Simulation summary

DFT-LDA run on GaInAsSb (C2/m, no. 12), P = 6 GPa finished: DOS within ~0.2 eV of EF = 0.362 states/eV per atom
r²SCAN run on Ru6Ge2Si (P-6, no. 174), -0.5% isotropic strain within the (0001) plane finished: DOS within ~0.2 eV of EF = 0.714 states/eV per atom
GGA-PBEsol run on Li-Ag-Sn compound Li2AgSn (F-43m, no. 216) finished: DOS within ~0.2 eV of EF = 0.273 states/eV per atom, mean magnitude of the group velocity on the Fermi surface = 9.901 10⁵ m/s
GGA-PBEsol run on Nb (Im-3m) finished: DOS within ~0.2 eV of EF = 1.470 states/eV per atom, mean magnitude of the group velocity on the Fermi surface = 5.767 10⁵ m/s, ħω_p (directional average) = 9.425 eV, bulk resistivity × MFP, directional mean = 3.839 10⁻¹⁶ Ω m²; vs observed: plasma energy 7.91 eV (from infrared Drude fit, optical), product of resistivity and mean free path 3.7 10⁻¹⁶ Ω m² (the empirical constant of Goodman and Kuhn)
DFT-LDA run on cubic SrRuO3 (Pm-3m) finished: DOS within ~0.2 eV of EF = 0.727 states/eV per atom, spin polarisation near the Fermi level = 10.35 %, maximum local spin moment = 0.741 Bohr magnetons; vs observed: SrRuO3 (perovskite, Pnma): ordered moment 1.4 μB (for Ru, neutron diffraction)
r²SCAN run on fluorite-type chromium dihydride (remark: not the ground state) finished: DOS within ~0.2 eV of EF = 0.257 states/eV per atom, mean magnitude of the group velocity on the Fermi surface = 5.018 10⁵ m/s, spin polarisation near the Fermi level = 32.16 %, maximum local spin moment = 2.284 Bohr magnetons
vdW-DF-cx run on Au-Zn compound AuZn (R-3m, no. 166) finished: DOS within ~0.2 eV of EF = 0.302 states/eV per atom, mean magnitude of the group velocity on the Fermi surface = 11.05 10⁵ m/s
GGA-PBEsol run on tantalum tungsten nitride (TaW2N3) (P-3m1, no. 164), at the lattice parameters of TaNb2N3 finished: DOS within ~0.2 eV of EF = 0.507 states/eV per atom
GGA-PBEsol run on CSi3 (P-3m1, no. 164) finished: DOS within ~0.2 eV of EF = 0.211 states/eV per atom
WC run on Zr-V-Fe compound Zr2V3Fe (R-3m, no. 166) finished: DOS within ~0.2 eV of EF = 0.957 states/eV per atom
GGA-PBEsol run on Ba-Mn-Au compound BaMnAu2 (P4/mmm, no. 123), +0.5% isotropic strain within the (110) plane finished: DOS within ~0.2 eV of EF = 0.669 states/eV per atom, mean magnitude of the group velocity on the Fermi surface = 4.787 10⁵ m/s, spin polarisation near the Fermi level = -42.28 %, maximum local spin moment = 3.877 Bohr magnetons, E(ε) − E(0) = 0.427 meV/atom, mean in-plane normal stress in the tension-positive convention = 0.716 GPa
LAK run on L12 Ni3Fe (Pm-3m, no. 221), +1% isotropic strain within the (001) plane finished: DOS within ~0.2 eV of EF = 0.515 states/eV per atom, mean magnitude of the group velocity on the Fermi surface = 3.979 10⁵ m/s, spin polarisation near the Fermi level = -52.10 %, maximum local spin moment = 3.334 Bohr magnetons, E(ε) − E(0) = 1.847 meV/atom, mean in-plane normal stress in the tension-positive convention = 2.145 GPa; vs observed: unstrained Ni3Fe (Pm-3m): ordered moment 2.97 μB (for Fe, neutron diffraction)
LAK run on tantalum tungsten carbide (TaWC2) (R-3m, no. 166) finished: DOS within ~0.2 eV of EF = 0.347 states/eV per atom, mean magnitude of the group velocity on the Fermi surface = 7.907 10⁵ m/s
AM05 run on Ni-Cu-Al compound NiCuAl2 (R3m, no. 160) finished: DOS within ~0.2 eV of EF = 0.465 states/eV per atom
DFT-LDA run on corundum-type Ti2O3 (R-3c) finished: DOS within ~0.2 eV of EF = 0.536 states/eV per atom
r²SCAN run on Au4PbGeP4 (Amm2, no. 38) finished: DOS within ~0.2 eV of EF = 0.321 states/eV per atom
DFT-LDA run on barium copper molybdenum selenide (Ba2CuMoSe6) (I4/m, no. 87) (remark: doubtful: the average over energy may be far from the value at the Fermi level itself, and can even change the other way) finished: DOS within ~0.2 eV of EF = 0.508 states/eV per atom
r²SCAN run on Os (P63/mmc), +2% uniaxial strain along [11-20] finished: DOS within ~0.2 eV of EF = 0.566 states/eV per atom, mean magnitude of the group velocity on the Fermi surface = 8.067 10⁵ m/s, E(ε) − E(0) = 10.66 meV/atom, uniaxial stress σ (positive in tension) = 11.99 GPa
r²SCAN run on Ge2SbGaTe5 (P3m1), -1.2% uniaxial strain along [0001] finished: DOS within ~0.2 eV of EF = 0.222 states/eV per atom
PBE+D3(BJ) run on body-centered cubic sodium finished: DOS within ~0.2 eV of EF = 0.441 states/eV per atom, mean magnitude of the group velocity on the Fermi surface = 10.88 10⁵ m/s, VRH shear modulus G = 3.22 GPa, Hill Young's modulus EH = 8.61 GPa, single-crystal elastic constant C11 = 10.01 GPa, single-crystal elastic constant C12 = 8.22 GPa; vs observed: shear modulus 2.53 GPa, Young's modulus 3.9 GPa (polycrystal, 295 K, nanoindentation), C11 7.3 GPa (300 K), C12 6.33 GPa (bcc)
PW91 run on Au-Zn compound AuZn3 (Pm-3m, no. 221) finished: DOS within ~0.2 eV of EF = 0.252 states/eV per atom
GGA-PBEsol run on rock salt scandium nitride (Fm-3m, no. 225) finished: DOS within ~0.2 eV of EF = 0.029 states/eV per atom, VRH shear modulus G = 167.5 GPa, Hill Young's modulus EH = 398.6 GPa, single-crystal elastic constant C11 = 430.3 GPa, single-crystal elastic constant C12 = 106.0 GPa, single-crystal elastic constant C44 = 171.2 GPa
GGA-PBE run on Nb-Al compound Nb3Al5 (Pmmm, no. 47), +1.5% isotropic strain within the (001) plane finished: DOS within ~0.2 eV of EF = 0.540 states/eV per atom
r²SCAN run on platinum (Pt) finished: DOS within ~0.2 eV of EF = 1.771 states/eV per atom, mean magnitude of the group velocity on the Fermi surface = 4.213 10⁵ m/s, VRH shear modulus G = 54.62 GPa, Hill Young's modulus EH = 153.3 GPa, single-crystal elastic constant C11 = 319.7 GPa, single-crystal elastic constant C12 = 237.6 GPa; vs observed: shear modulus 61 GPa (fcc, commercial purity), Young's modulus 170 GPa (polycrystal, wire), C11 347 GPa (cubic, single crystal, 298 K), C12 250.7 GPa (fcc, 298 K)